According to r2SCAN, Au₂HfO₅ (P2₁/c) has a calculated smallest direct gap of 1.54 eV.
At the r2SCAN level, the (123̄2) surface of AlMn₃NaO₈ (R3̄m) (remark: may be polar) shows a specific surface energy of 1.39 J/m^2.
At the r2SCAN+rVV10 level, Bi₃Ni₃Ti₂ (Cm) shows an atomic volume of 19.9 Å^3/atom.
At the PBEsol level, the (221) surface of CaNiPd2 (P4/mmm) shows a specific surface energy of 1.03 J/m^2.
According to r2SCAN+rVV10, BiHfInSe (Cm) has an atomic volume of 25.3 Å^3/atom.
According to r2SCAN+rVV10, BeMgS₃Zn (Pca2₁) has an atomic volume of 18.4 Å^3/atom.
At the r2SCAN level, Mn₃MoN₄ (P4̄3m) shows a magnetisation with non-collinear order allowed of 0.00 T and an energy of the FM state above the lowest magnetic order (collinear or noncollinear) of 430 meV per magnetic atom.
According to r2SCAN, the (111) surface of CaC2-III (C2/m) has an ionization potential of 5.37 eV.
According to r2SCAN, SrIn2GeO6 (I41/acd) has a density of 5.99 g/cm3, a ΔE vs. competing phases of 43 meV atom⁻¹ and a cohesion energy of 4.92 eV/atom.
According to r2SCAN, MgO₁₂Sc₁₁Zn₁₂ (P1̄) (no spin) has a density of 4.94 g/cm3, a cohesion energy of 4.92 eV/atom and a DOS at the Fermi level of 0.21 per eV per atom.
At the r2SCAN level, NaLiRuNbO6 (Pc) shows an incompressibility of 125 GPa.
According to r2SCAN+rVV10, Al₃CdSb₅ (C2) has a calculated smallest direct gap of 0.63 eV.
According to r2SCAN, MgWAg2 (Pmma) (no spin) has a density of 10.27 g/cm3, a cohesion energy of 3.92 eV/atom and a DOS at the Fermi level of 0.328 per eV per atom.
According to r2SCAN+rVV10, the (201) surface of SbSe₇Sn₄ (Cm) has a specific surface energy of 0.28 J/m^2.
At the r2SCAN level, GaMn₂Zr (Fm3̄m) shows a site magnetic moment (max.) of 3.41 Bohr magnetons, a Js of 1.06 T, a magnitude of the spin polarization at the Fermi level of 21 % and an energy change from FM to the most stable non-FM ordering of 58 meV per magnetic atom.
At the derived from VASP (SCAN) and from the RPA on formation and cohesion (on r2SCAN's orbitals) level, As₃ScSrZr (P2₁/m) shows a discrepancy in energy of formation between the random-phase approximation and the exchange-correlation functional of 0.06 eV/atom.
According to r2SCAN, CInLu₃ (Cmcm) has a shear modulus of 57.3 GPa and a modulus of elasticity of 139 GPa.
At the r2SCAN level, O₄TcZr (I4₁md) shows a density of 5.85 g/cm3, a ΔE vs. competing phases of 62 meV atom⁻¹ and a cohesion energy of 6.53 eV/atom.
At the r2SCAN+rVV10 level, FeGa₂Te₄ (I4̄) shows a site magnetic moment (max.) of 3.31 Bohr magnetons, a Js of 0.00 T and an energy change from FM to the most stable non-FM ordering of -14.8 meV per magnetic atom.
According to r2SCAN+rVV10, As₂Se₅Si (P2₁/m) has a density of 4.62 g/cm3, a ΔE vs. competing phases of 35 meV atom⁻¹ and a cohesion energy of 3.30 eV/atom.
At the r2SCAN level, SnTi₂Zn₃ (Cmmm) (remark: the magnetic order is undecided) shows a total magnetic moment per atom of 0.00 μB per atom.
According to r2SCAN, Fe₆HfMoTa (I4₁md) has a shear modulus of 103 GPa and a modulus of elasticity of 259 GPa.
According to r2SCAN, Mo3Ge2 (C2/m) has an E_form of -0.06 eV/atom.
At the r2SCAN+rVV10 level, Bi₂FO₂S₂Sb (I4mm) shows a total magnetic moment per atom of 0.00 μB per atom.
According to LAK, SrCaSi (P-62m) has a density of 2.84 g/cm3 and a ΔE vs. competing phases of 44 meV atom⁻¹.
At the r2SCAN+rVV10 level, BiGeS₄ (P1̄) shows an atomic volume of 25.1 Å^3/atom.
At the r2SCAN+rVV10 level, Y2Pt2Te5 (C2/m) shows a density of 7.55 g/cm3, a ΔE vs. competing phases of 80 meV atom⁻¹, a cohesion energy of 4.75 eV/atom and a DOS at the Fermi level of 0.19 per eV per atom.
At the r2SCAN+U level, beta-Ni₂O₇P₂ shows a calculated smallest direct gap of 4.11 eV.
At the r2SCAN level, tetragonal Ru₂Si₃ (P4̄c2) (no spin) shows an atomic volume of 13.7 Å^3/atom. As measured, Ru2Si3 (P-4c2) has a volume of 13.47 Å³/atom (diffraction).
According to HSE06, NaO₆OsSiSr (F4̄3m) has a site magnetic moment (max.) of 1.33 Bohr magnetons, a Js of 0.00 T and an energy change from FM to the most stable non-FM ordering of -101 meV per magnetic atom.
At the r2SCAN level, the (201̄) surface of Ca₄Fe₃Mn₂O₂₄Y₄Zr₃ (Cc) shows a specific surface energy of 1.33 J/m^2.
According to r2SCAN, InO₄Ru (Pbcn) has an atomic volume of 11.6 Å^3/atom.